Calculated properties

rev-vdW-DF2 run on Br2 Ge3 I4 [P-3m1], +2% biaxial (0001) strain at constant perpendicular cell length finished: energy relative to the unstrained cell = 4.080 meV/atom, mean in-plane stress, positive in tension = 0.966 GPa
PBEsol+U run on Na2MoO4 [Fd-3m] finished: volume = 13.4 Å³ per atom [observed: volume 13.50 Å³/atom (298 K, diffraction)]